Simulation summary

[HSEsol] HfZrAuAg in P4mm, (110) surface, 9.8 Å film: electronic density of states near the Fermi level (within about 0.2 eV) = 0.519 states/eV per atom
[GGA-PBEsol] AlB2-type BaGa₂ (112̄0) surface, 17.5 Å thick: electronic density of states near the Fermi level (within about 0.2 eV) = 0.848 states/eV per atom
[r²SCAN] RuIr₃ in No. 194: electronic density of states near the Fermi level (within about 0.2 eV) = 1.057 states/eV per atom
[HSE] IrPd₂Sn₄ (112̄0) surface in No. 166, 10.5 Å thick: electronic density of states near the Fermi level (within about 0.2 eV) = 0.358 states/eV per atom
[N12] inverse Heusler Mn₂CoGa (110) surface in No. 216, 4.0 Å thick: electronic density of states near the Fermi level (within about 0.2 eV) = 0.816 states/eV per atom, spin polarization around the Fermi energy = -42.26 %, maximum local spin moment = 3.617 μB
[r²SCAN] PdAl2 in Fm-3m: electronic density of states near the Fermi level (within about 0.2 eV) = 0.365 states/eV per atom, ⟨vF⟩ = 11.14 10⁵ m/s
[GGA-PBEsol] Rh₅Ge₂Si (100) surface in No. 55, 10.7 Å thick: electronic density of states near the Fermi level (within about 0.2 eV) = 0.692 states/eV per atom
[r2SCAN+rVV10] TaNi₂Al in No. 225: electronic density of states near the Fermi level (within about 0.2 eV) = 0.547 states/eV per atom, ⟨vF⟩ = 3.751 10⁵ m/s
[LDA] UAsS (100) surface in No. 139, 7.6 Å thick: electronic density of states near the Fermi level (within about 0.2 eV) = 1.972 states/eV per atom, spin polarization around the Fermi energy = 84.11 %, maximum local spin moment = 1.640 μB
[HSE] Mg₅LaAg₄ in No. 123: electronic density of states near the Fermi level (within about 0.2 eV) = 0.422 states/eV per atom
[vdW-DF2] Mo₂Rh₂Pt₅ in No. 12: electronic density of states near the Fermi level (within about 0.2 eV) = 0.876 states/eV per atom
[optPBE-vdW] BaZn₂Bi₂ in No. 164: electronic density of states near the Fermi level (within about 0.2 eV) = 0.090 states/eV per atom
[LDA] TiPtAu (110) surface in No. 107, 9.4 Å thick: electronic density of states near the Fermi level (within about 0.2 eV) = 0.598 states/eV per atom
[r²SCAN] TiAlNb₂C₄ in No. 12: electronic density of states near the Fermi level (within about 0.2 eV) = 0.196 states/eV per atom
[HISS] TaRh₂ (101) surface in No. 141, 7.6 Å thick: electronic density of states near the Fermi level (within about 0.2 eV) = 0.477 states/eV per atom
[HSE] HfTiCu in P4/mmm, (101) surface, 11.7 Å film: electronic density of states near the Fermi level (within about 0.2 eV) = 0.535 states/eV per atom
[HSEsol+SOC] HfPtCuIn in No. 216: electronic density of states near the Fermi level (within about 0.2 eV) = 0.231 states/eV per atom, ⟨vF⟩ = 4.800 10⁵ m/s
[GGA-PBEsol] YMnC₂ (112̄0) surface in No. 194, 6.7 Å thick: electronic density of states near the Fermi level (within about 0.2 eV) = 0.493 states/eV per atom, spin polarization around the Fermi energy = -11.90 %
[HSE03] Sc5GeSe5 in C2/m, (100) surface, 17.1 Å film: electronic density of states near the Fermi level (within about 0.2 eV) = 0.311 states/eV per atom
[r²SCAN] FeCo4Ni3 in R3m, (11-20) surface, 6.1 Å film: electronic density of states near the Fermi level (within about 0.2 eV) = 0.832 states/eV per atom, spin polarization around the Fermi energy = -67.14 %, maximum local spin moment = 3.271 μB
[HSE12s] Ta₅Te₂ in No. 139, sheet, 1 monolayer: electronic density of states near the Fermi level (within about 0.2 eV) = 0.475 states/eV per atom
[r²SCAN] FeZn₂ in No. 63: electronic density of states near the Fermi level (within about 0.2 eV) = 0.313 states/eV per atom, spin polarization around the Fermi energy = -13.85 %, maximum local spin moment = 2.739 μB
[HSE] Ni₂Si (010) surface in No. 59, 7.5 Å thick: electronic density of states near the Fermi level (within about 0.2 eV) = 0.322 states/eV per atom
[r²SCAN] Zr₂Nb₂C₃ in No. 12: electronic density of states near the Fermi level (within about 0.2 eV) = 0.300 states/eV per atom
[r2SCAN+SOC] BaMg₂Au (112̄0) surface in No. 160, 7.2 Å thick: electronic density of states near the Fermi level (within about 0.2 eV) = 0.601 states/eV per atom
[GGA-PBEsol] Ba₂Cu₂BiS₅ (010) surface in No. 12, 8.1 Å thick: electronic density of states near the Fermi level (within about 0.2 eV) = 0.498 states/eV per atom
[r2SCAN+SOC] Cu3Au-type TiPt₃ (311) surface, 3.5 Å thick: electronic density of states near the Fermi level (within about 0.2 eV) = 0.841 states/eV per atom
[LDA] Ti2IrSi2 in P4/mbm, (100) surface, 12.2 Å film: electronic density of states near the Fermi level (within about 0.2 eV) = 0.561 states/eV per atom
[PBEsol+SOC] UBi₂ in No. 129 (remark: not the ground state): electronic density of states near the Fermi level (within about 0.2 eV) = 1.956 states/eV per atom, maximum local spin moment = 1.532 μB, magnitude of the largest atomic orbital magnetic moment = 2.546 μB; vs experiment: ordered moment = 2.1 μB (for U)
[HSE] TiAl₅ (010) surface in No. 12, 8.5 Å thick: electronic density of states near the Fermi level (within about 0.2 eV) = 0.361 states/eV per atom
[r²SCAN] HfZr2C3 in P-3m1, (10-10) surface, 14.2 Å film: electronic density of states near the Fermi level (within about 0.2 eV) = 0.339 states/eV per atom
[HISS] HfTaS₂Se₂ in No. 8, sheet, 2L: electronic density of states near the Fermi level (within about 0.2 eV) = 0.265 states/eV per atom